First-principles data

Compound & Symmetry & System & Method & Remark & Result & measured \\
\hline
NaAuHPS$_{4}$ & P1 & - & DFT-HSE06 & - & mean atomic volume 25.1 A^3/atom & - \\
r-boron nitride & - & - & DFT (LDA) & - & calculated energy band gap 3.91 eV & optical gap = 5.95 eV (3-layer polytype, 8 K, micro-photoluminescence) \\
GaInNAs & Pmn2$_{1}$ & -2% biaxial strain in the (001) plane & DFT-r2SCAN & - & mean atomic volume 18.4 A^3/atom & - \\
CaAu$_{5}$ & F-43m & on the lattice of SrAu5 & DFT-r2SCAN & doubtful & electronic DOS in a window of about ±0.2 eV centered on the Fermi energy 0.326 states/eV per atom & - \\
Pb$_{2}$Nb$_{2}$O$_{7}$ & C2/m & - & LAK & - & calculated energy band gap 3.23 eV & - \\
ordered Sn$_{0.25}$Ge$_{0.625}$Si$_{0.125}$ & P3m1 & +3% uniaxial strain along [0001], other dimensions held & DFT-PBEsol & - & E$_{strain}$ 9.074 meV atom⁻¹; uniaxial tensile stress (negative in compression) 3.619 GPa & - \\
ordered Ge$_{0.2}$Si$_{0.8}$C & R3m & - & DFT (LDA) & doubtful: it includes the strain energy of another functional's geometry & formation enthalpy -0.11 eV atom⁻¹ & - \\
La$_{2}$ZnO$_{2}$ & I4/mmm & - & DFT-PBEsol & - & electronic DOS in a window of about ±0.2 eV centered on the Fermi energy 0.581 states/eV per atom; G$_{H}$ 22.06 GPa; polycrystalline Young's modulus (Hill) 58.60 GPa; elastic stiffness c11 112.7 GPa; elastic stiffness c12 38.96 GPa; elastic stiffness c13 35.99 GPa & - \\
SrRhGe$_{3}$ & I4mm & at 5 GPa & vdW-DF2 & - & mean atomic volume 21.3 A^3/atom & - \\
Ba$_{2}$SrB$_{2}$O$_{6}$ & R-3m & - & DFT-r2SCAN & - & density ρ 4.833 g/cm3; mean nearest-neighbour (NN) spacing 1.746 angstrom; a-axis lattice constant 5.517 angstrom; cell length c 18.76 angstrom; mean Sr-site bond distance (CN = 6) 2.463 angstrom & - \\
Ti6AgSn & P-6m2 & - & MS1 & doubtful: it includes the strain energy of another functional's geometry & formation enthalpy -0.17 eV atom⁻¹ & - \\
FeIn & Cmmm & - & r²SCAN+rVV10 & - & total magnetic moment per atom 1.21 μB/atom & - \\
KSrTi$_{2}$O$_{6}$ & P4/mmm & - & DFT-HSE06 & - & calculated energy band gap 0.00 eV & - \\
ZrAuAg$_{2}$ & Pmm2 & - & DFT-PBEsol & - & calculated energy band gap 0.00 eV & - \\
MnCo$_{7}$ & Fm-3m & - & WC & - & total magnetic moment per atom 1.70 μB/atom & - \\
bismuth chromite (BiCrO$_{3}$) & R3c & - & vdW-DF-cx & - & maximum local spin moment 2.688 μ_B & BiCrO3 (C2/c): ordered moment = 2.55 μB (for Cr, by neutron diffraction) \\
Ce3CrN & Pm-3m & - & DFT-r2SCAN & doubtful; without LO-TO splitting & highest optical phonon frequency at Γ 319 cm⁻¹ & - \\
Sb$_{2}$CrO$_{2}$Se$_{3}$ & I4/mmm & - & DFT-r2SCAN & - & electronic DOS in a window of about ±0.2 eV centered on the Fermi energy 0.552 states/eV per atom; electron spin polarization in an energy window around E$_{F}$ 26.65 %; maximum local spin moment 3.102 μ_B & - \\
Fe$_{7}$Ga & I4/mmm & - & DFT-r2SCAN & without LO-TO splitting & highest optical phonon frequency at Γ 300 cm⁻¹ & - \\
Ag$_{3}$Cu & Pmm2 & - & PET-OMAD-S (machine-learned potential) & - & mean atomic volume 15.4 A^3/atom & - \\
TiIr$_{2}$Ga & I4/mmm & - & DFT-r2SCAN & - & resistivity–mean free path product in the basal plane 76.19 10⁻¹⁶ Ω m²; c-axis resistivity scaling figure of merit (ρ$_{0λ}$) 5.505 10⁻¹⁶ Ω m² & - \\
AgSbS & C2/m & at 6 GPa & DFT-HSE06 & - & mean atomic volume 21.5 A^3/atom & - \\
ordered NbW$_{0.5}$Mo$_{0.5}$ & P4/mmm & - & DFT-PBEsol & - & electronic DOS in a window of about ±0.4 eV centered on the Fermi energy 0.674 states/eV per atom; maximum phonon frequency at Γ (simulation cell) 267.9 cm⁻¹ & - \\
CaLa$_{2}$Ga$_{3}$ & P4/mmm & -2.4% uniaxial strain along [001] & BEEF-vdW & - & mean atomic volume 26.5 A^3/atom & - \\
Mg$_{4}$SbPN$_{6}$ & Cm & - & DFT-PBEsol & - & mean atomic volume 12.2 A^3/atom & - \\
BaScSiF & P4/nmm & +0.75% biaxial strain in the (100) plane & evGW0@PBEsol & - & calculated smallest direct gap 1.811 eV & - \\
TiNbMo4 & F-43m & - & DFT-r2SCAN & - & mean atomic volume 16.9 A^3/atom & - \\
Sc$_{4}$CNO$_{2}$ & I4/mmm & - & DFT-PBEsol & - & B$_{0}$ 196 GPa & - \\
Os4Si3Ge & R3 & - & DFT-HSE06 & - & electron effective mass 1.41 m_e & - \\
ZrNb$_{2}$WP$_{4}$ & Pmm2 & - & DFT-HSE06 & - & calculated energy band gap 0.00 eV & - \\
HfPd$_{2}$O$_{6}$ & P-31m & - & DFT-PBEsol & doubtful & ε(0) 21.4 & - \\
SrBeSbH & P3m1 & - & SOGGA11 & - & mean atomic volume 20.3 A^3/atom & - \\